Calculated properties

With RPBE, we obtain for the orthorhombic NbTaSc2O8(001) surface (space group Immm) (thickness t = 10.3 Å) an electron affinity of 4.7 eV.
Calculations on substitutional cadmium on the silver site in tetragonal PbAgLaSb (space group P4/nmm) (1 in every 8 substituted) with PBE yield a substitution energy of -0.2 eV.
With PBEsol, we obtain for the trigonal MnCrTe2(11-20) surface (space group P-3m1) (thickness t = 8.2 Å) a surface energy of 0.7 J/m².
With SevenNet-l3i5 (machine-learned potential), we obtain for the orthorhombic FeCo(001) surface (space group Imma) (thickness t = 4.0 Å) a surface energy of 1.9 J/m².
Calculations on the trigonal CdMgSSe(11-20) surface (space group P3m1) (thickness t = 4.2 Å) with r2SCAN yield a surface energy of 0.4 J/m².
Calculations on the (10-10) surface of 6H-ZnS (space group P63mc) (4.3 Å film) with PBEsol yield an ionization energy of 4.9 eV. Experiment gives ZnS (phase not stated) an ionisation energy of 7.5 eV (photothreshold).
Calculations on the hexagonal AlInO3(10-10) surface (space group P6_3/mmc) (thickness t = 8.5 Å) with PBE0@PBE yield an ionization energy of 7.4 eV.
Calculations on substitutional indium on the silicon site (site 3 of 3) in trigonal SnSiGe2 (space group P3m1) (1 in every 9 substituted) with HSEsol (remark: doubtful: the step to a band edge, which was taken from another method's bands, may not hold here) yield a calculated gap between filled and empty levels of 0.000 eV.
With HSE06, we obtain for monoclinic HfSi3O8 (space group P2/m) a calculated widest gap near the Fermi level of 3.395 eV and a calculated gap between filled and empty levels of 3.395 eV.
With LDA, we obtain for monoclinic Nb3TaAsP3 (space group Cm) a density of states within about 0.4 eV of the Fermi level of 0.256 states/eV per atom.
Calculations on α-Ga2O3 (space group R-3c) with PBEsol yield a volume of 10 Å³ per atom. In the lab, Ga2O3 (C2/m) shows a volume of 10.44 Å³/atom (273 K, diffraction).
Calculations on trigonal Ga2AlIn3N6 (space group P31m) with GW (G₀W₀@PBE) yield a calculated band gap of 0.9 eV.
With LDA, we obtain for the tetragonal CrTiN2(110) surface (space group P4/mmm) (thickness t = 8.3 Å) a density of states within about 0.2 eV of the Fermi level of 0.721 states/eV per atom, a spin polarisation near the Fermi level of 36.61 % and a largest spin moment on one atom of 2.316 μB.
With PBE, we obtain for the CsCl-type ruthenium aluminide(110) surface (thickness t = 12.6 Å) a work function of 4.8 eV.
With LDA, we obtain for substitutional titanium on the scandium site (8-fold site) in hexagonal Sc5Si3 (space group P6_3/mcm) (doped with 5% titanium) (remark: doubtful: the average over energy may be far from the value at the Fermi level itself, and can even change the other way) a density of states within about 0.4 eV of the Fermi level of 0.774 states/eV per atom.
Calculations on orthorhombic NbWO4 (space group Cmmm) with PET-MAD-S 1.6 (machine-learned potential) yield a volume of 11 Å³ per atom.
With SevenNet-l3i5 (machine-learned potential), we obtain for the monoclinic Sn3Cu2Au(100) surface (space group C2/m) (thickness t = 10.9 Å) a surface energy of 0.5 J/m².
Calculations on a nanosheet of rhombohedral SrSbSe3 (space group R-3) (layer count 1) with PBE+D3(BJ) yield an electron affinity of 4.6 eV.
Calculations on rock salt cadmium oxide with HSE06 yield a calculated band gap of 0.9 eV. In the lab, it shows an optical gap of 2.5 eV.
Calculations on the δ′-niobium nitride(10-10) surface (thickness t = 5.1 Å) with PBE yield a work function of 3.4 eV. When NbN (phase not stated) is measured, the work function is 3.92 eV.
With PET-OMat-S+D3(BJ) (machine-learned potential), we obtain for the rhombohedral KRbCl2(11-20) surface (space group R-3m) (thickness t = 9.0 Å) a surface energy of 0.3 J/m².
With MACE-MPA-0 (machine-learned potential), we obtain for neutral interstitial oxygen in trigonal B6PN5 (space group P31m) (36-atom cell, chemical potentials of the pure elements) a formation energy of 1.7 eV.
With PBE, we obtain for substitutional tantalum on the niobium site (site 4 of 4) in trigonal Nb4Se7Te (space group P3m1) (1 in every 12 substituted) (remark: doubtful) a density of states within about 0.4 eV of the Fermi level of 0.727 states/eV per atom.
With LDA, we obtain for the orthorhombic NiPdSi2(110) surface (space group Pmm2) (thickness t = 4.6 Å) a density of states within about 0.2 eV of the Fermi level of 0.280 states/eV per atom.
With HSE06@PBE, we obtain for the BCT-zinc oxide(100) surface (thickness t = 8.3 Å) an electron affinity of 4.2 eV. Experimentally, ZnO (P63mc) has an electron affinity of 4.5 eV.
Calculations on a nanosheet of Sn3S2Te2Se2 with HSE06 (remark: doubtful) yield an ionization energy of 6.2 eV.
With LDA, we obtain for Y3Sc2InN6 (space group Pmm2) (remark: doubtful: it includes the strain energy of another functional's geometry) a formation energy of -1.8 eV per atom.
Calculations on orthorhombic PtNiCoSi6 (space group Imm2) with PET-OMat-S (machine-learned potential) yield a shear modulus (Hill average) of 42.46 GPa, a Young's modulus (Hill average) of 117.2 GPa, a highest zone-centre vibration of the computed cell of 403.6 cm⁻¹, an energy of mixing from CoNi2Si6 and CoPt2Si6 in the Immm structure of 4.364 meV/atom, a Poisson's ratio (Hill average) of 0.380 and a longitudinal speed of sound in a polycrystal of 5.896 km/s.
Calculations on hexagonal Bi3Na (space group P6_3/mmc) with PBEsol yield a density of states within about 0.4 eV of the Fermi level of 0.430 states/eV per atom.
With HSE06@PBE, we obtain for rhombohedral cesium hexafluoroniobate (CsNbF6) (space group R-3) a calculated band gap of 8.2 eV.
Calculations on tetragonal Ni4TiAs2 (space group P4_2/mnm) with PET-OMat-S (machine-learned potential) yield a formation energy of -0.4 eV per atom.
With PBEsol, we obtain for a neutral nickel vacancy defect (site 1 of 3) in orthorhombic Ni4PdCoFe2 (space group Pmmm) (32-atom cell, chemical potentials of the pure elements) a formation energy of 2.0 eV.